Os2Al3 (I4/mmm): theory against experiment

Lattice constant c. Calculations give 14.26 Å with GGA-PBE and 14.17 Å with GGA-PBEsol. Experiment gives 14.184 Å.

Lattice constant a. Calculations give 3.129 Å with GGA-PBE and 3.1 Å with GGA-PBEsol. Experiment gives 3.106 Å.